First-principles data

As measured, GaLaO3 (Pnma) has a = 3.875 Å (perovskite, on the paper's own axes). Calculations on orthorhombic perovskite GaLaO$_{3}$ with BLYP yield a unit cell dimension a of 5.675 Å, a unit-cell parameter b of 7.973 Å and a c of 5.618 Å.
Experimentally, WSe2 (P63/mmc) has a formation enthalpy of -190.2 kJ/mol (298.15 K, third-law evaluation of vapour pressures at 1173-1423 K, uncertainty 10 kJ/mol, Knudsen effusion). With PBE+D3, we obtain for 2H-WSe$_{2}$ (space group P6$_{3}$/mmc) a heat of formation of -0.56 eV per atom.
With r²SCANh, we obtain for rutile RuO$_{2}$ a local spin moment on Ru of 1.03 μ_B.
As measured, GdPt (Pnma) has a = 7.088, b = 4.499, c = 5.591 Å (polycrystal, diffraction, on the paper's own axes). With r²SCAN, we obtain for GdPt (space group Pnma) a unit cell dimension a of 7.170 Å, a unit-cell parameter b of 4.497 Å and a c of 5.604 Å.
In the lab, In2O3 (Ia-3) shows a volume of 12.94 Å³/atom (diffraction). Calculations on bixbyite In2O3 (space group Ia-3) with r²SCAN, at 300 K with vibrations yield a mean atomic volume of 13.2 A^3/atom.
Measurements on AgBr (Fm-3m) find a C44 of 7.28 GPa (rock salt, single crystal). With B3LYP, we obtain for rocksalt AgBr an elastic modulus C$_{33}$ of 41.7 GPa, an elastic modulus C$_{44}$ of 9.4 GPa and an elastic modulus C$_{66}$ of 9.4 GPa.
With r²SCAN+D3, we obtain for cubic perovskite CoRbF$_{3}$ (remark: in its own antiferromagnetic order) a net magnetic moment μ of 0.00 μB per atom.
Calculations on Ba2ZnWO6 (space group Fm-3m) with r²SCAN (remark: of the electrons alone, at long wavelengths) yield an index of refraction of 2.14 and a birefringence Δn of 0.000.
Calculations on IrSe$_{2}$ (space group Pnma) (single point on the r2SCAN geometry) with r²SCAN0 yield a calculated E$_{g}$^dir of 1.71 eV.
With HSE, we obtain for NaAsS$_{2}$ (space group P2$_{1}$/c) a unit cell dimension a of 5.956 Å, a unit-cell parameter b of 11.669 Å, a c of 5.593 Å and a beta of 89.40 degrees.
Calculations on α-Mg3Bi2 (space group P-3m1) with r²SCAN+rVV10 yield a cohesive energy per atom of 2.42 eV per atom.
As measured, BiCsGeS4 (monoclinic) has a band gap of 2.28 eV. Calculations on BiCsGeS$_{4}$ (space group P2$_{1}$/c) (r2SCAN+rVV10 optimized structure) with r²SCAN with spin-orbit coupling yield a calculated band-gap energy of 1.76 eV.
Calculations on SrHI3O9 (space group P21/c) with rev-vdW-DF2 yield a mean atomic volume of 14.7 A^3/atom.
Measurements on K2ReH9 (P-62m) find a volume of 12.23 Å³/atom (diffraction). Calculations on K2ReH9 (space group P-62m) with optB86b-vdW yield a mean atomic volume of 11.7 A^3/atom.
In experiments on NiS2 (Pa-3), the band gap is 0.27 eV (vaesite, 300 K, approximate value). With G0W0 from r²SCAN with spin-orbit coupling, we obtain for pyrite-type NiS2 (space group Pa-3) (on the r2SCAN structure) a calculated band-gap energy of 1.03 eV.
Experiment gives Nd2Te3 (Pnma) a volume of 31.72 Å³/atom (153 K, diffraction). With BLYP, we obtain for Nd$_{2}$Te$_{3}$ (space group Pnma) a mean atomic volume of 35.4 A^3/atom.